Computed values

Crystal, Space group, System, Method, Remark, Highest Γ-point phonon frequency [cm⁻¹], expt.
In₂GaN₃, Pm, -, PET-OMat-S (machine-learned potential), without LO-TO splitting, 601, -
LaAg₅, P6/mmm, -, MACE-MPA-0 (machine-learned potential), without LO-TO splitting, 179, -
ordered Sn₀.₂₅Si₀.₇₅, P3m1, -, DFT (PBEsol), without LO-TO splitting, 457, -
ordered W₀.₂₅Mo₀.₇₅S₂, Cm, -, PBE+D3(BJ), without LO-TO splitting, 468, -
BaK₂S₂, P3̄m1, -, DFT (PBE), without LO-TO splitting, 195, -
ordered AgI₀.₇₅Cl₀.₂₅, Pm3̄m, -, PET-MAD-S 1.6+D3(BJ) (machine-learned potential), without LO-TO splitting, 129, -
B2 HfRu, Pm3̄m, -3% biaxial strain in the (110) plane, DFT (PBEsol), without LO-TO splitting, 200, -
TiNbO₄, P4̄m2, -, MACE-MPA-0 (machine-learned potential), without LO-TO splitting, 543, -
AgAlO₂, P3m1, on the lattice of AgGaO2, DFT (LDA), without LO-TO splitting, 865, "unstrained AgAlO2 (3-layer polytype, R-3m): highest zone-centre phonon = 711 cm⁻¹ (powder, Raman)"
MnCoFe₆, R3̄m, -, MEAM (force field), without LO-TO splitting, 286, -
AgH, P6₃mc, -, DFT (PBEsol), without LO-TO splitting, 1010, -
InTe, C2/m, -, PBE+D3(BJ), without LO-TO splitting, 183, -
Sr₂GeReO₆, P3̄m1, -, SevenNet-l3i5 (machine-learned potential), not the ground state; without LO-TO splitting, 631, -
ordered CdS₀.₇₅Te₀.₂₅, P3m1, -2.4% biaxial strain in the (0001) plane, Stillinger-Weber (force field), without LO-TO splitting, 380, -
hexagonal-diamond Ge, -, "-2.25% uniaxial strain along [11-20], other dimensions held", DFT (PBE), without LO-TO splitting, 289, "unstrained Ge (4-layer polytype, P63/mmc): highest zone-centre phonon = 299 cm⁻¹ (powder, Raman)"
Li₂Ga₂Se₃Te, P3m1, -, PBE+D3(BJ), without LO-TO splitting, 415, -
NaYAsBr, P4/mmm, -1% biaxial strain in the (001) plane, CHGNet 0.3.0 (machine-learned potential), without LO-TO splitting, 154, -
YHg, Pm3̄m, +1% biaxial strain in the (001) plane, PET-OMat-S (machine-learned potential), without LO-TO splitting, 88, -
ordered CsCl₀.₅Br₀.₅, R3̄m, -, DFT (PBEsol), without LO-TO splitting, 113, -
Y2Sc3AlN6, P3m1, -, SevenNet-l3i5 (machine-learned potential), without LO-TO splitting, 683, -
In₂GaAlO₆, P6̄m2, at 8 GPa, DFT (LDA), without LO-TO splitting, 781, -
GaBP₂, P3m1, +1.6% biaxial strain in the (0001) plane, PET-OMat-S (machine-learned potential), without LO-TO splitting, 679, -
Ga₄AlSbAs₄, R3m, -, SevenNet-0 (machine-learned potential), without LO-TO splitting, 295, -
TiCo2Al, P4/mmm, "-2.4% uniaxial strain along [001], other dimensions held", SevenNet-0 (machine-learned potential), without LO-TO splitting, 350, -
SnGe3Si8, P3m1, -, GFN1-xTB (tight binding), without LO-TO splitting, 461, -
Na₃Cl₂I, P3̄m1, +2.4% biaxial strain in the (0001) plane, PET-MAD-S 1.6 (machine-learned potential), without LO-TO splitting, 206, -
t-ZrO₂, -, +2.4% uniaxial strain along [110], DFT (PBEsol), without LO-TO splitting, 635, "unstrained ZrO2 (tetragonal, P42/nmc): highest zone-centre phonon = 648 cm⁻¹ (powder, Raman spectroscopy)"
InGaZnO₄, R3m, -, DFT (PBE), without LO-TO splitting, 602, -
ScInGaN₃, Imm2, -, DFT (PBEsol), without LO-TO splitting, 633, -
willemite-II Si3N4, I-43d, +1% uniaxial strain along [001], DFT (PBE), without LO-TO splitting, 904, unstrained Si3N4 (P63/m): highest zone-centre phonon = 1047 cm⁻¹ (Raman)
Ga₂S₃, R3̄c, +3.6% biaxial strain in the (0001) plane, CHGNet 0.3.0 (machine-learned potential), without LO-TO splitting, 336, "unstrained Ga2S3 (Cc): highest zone-centre phonon = 407 cm⁻¹ (powder, Raman scattering)"
SbNbSe₄, Cmmm, -, SevenNet-0 (machine-learned potential), without LO-TO splitting, 219, -